DFT results

* CaZrMoO6 (space group P312): PBE (remark: doubtful) harmonic mean of the directional hole effective masses 3.851 m₀
* K5AuAs2 (space group P63/mmc), (10-10)-plane biaxial strain: +1.6%: CHGNet 0.3.0 (machine-learned potential) elastic strain energy 1.155 meV atom⁻¹, average of the two in-plane principal stresses (tension taken as positive) 0.315 GPa
* MnTiP2 (space group P-3m1): PBE volume 14.4 Å³/atom
* ScInN2 (space group P4/mmm), under uniaxial strain of +1% in the [001] direction, other dimensions fixed: LDA elastic strain energy 0.991 meV atom⁻¹, uniaxial stress (+ tensile, − compressive) 3.147 GPa
* zirconium titanate (ZrTiO4) (space group Cm), uniaxial [010] strain of +1.6%: LDA effective mass of electrons 4.15 m₀
* 24R-carborundum (space group R3m), uniaxial [1-100] strain of -1.2%: non-SCC DFTB (tight binding) volume 10.4 Å³/atom; vs lab value: unstrained SiC (24-layer polytype, R3m): volume = 10.37 Å³/atom (diffraction)
* Li2SnPbI6 (space group P4/m): PET-OMAD-S (machine-learned potential) E_f -0.75 eV per atom
* K3HI2 (space group P4/mmm): HSE06@PBE calculated band gap 4.51 eV
* CrW2NbC4 (space group Pmm2): MACE-MPA-0 (machine-learned potential) lowest zone-center optical phonon frequency (negative if imaginary) 133.4 cm-1
* chromic arsenate (CrAsO4) (space group I-4): r2SCAN electronic DOS in a window of about ±0.2 eV centered on the Fermi energy 0.678 states/eV per atom, spin polarization near the Fermi level 100 %, maximum atom-resolved spin moment 2.348 μ_B
* Sn2ZnTe3 (space group P-3m1): vdW-DF-cx volume 29.2 Å³/atom
* face-centered cubic molybdenum: PBEsol electronic DOS in a window of about ±0.2 eV centered on the Fermi energy 1.241 states/eV per atom, avg. Fermi velocity v_F 5.627 10⁵ m/s, energy relative to the body-centred cubic (bcc) structure 437.6 meV atom⁻¹